Q: What does DFT-r2SCAN give for Yb5Fe4Al17Si6 (P4/mmm)?
A: The average Yb Bader charge is 1.19 e, the average Fe Bader charge is -2.13 e and the average Si Bader charge is -0.98 e.

Q: What does DFT-r2SCAN give for Na4UO2(CO3)3 (P-3c1)?
A: The V/N is 12.7 Å³ per atom.
As measured, it has a volume of 12.75 Å³/atom (diffraction).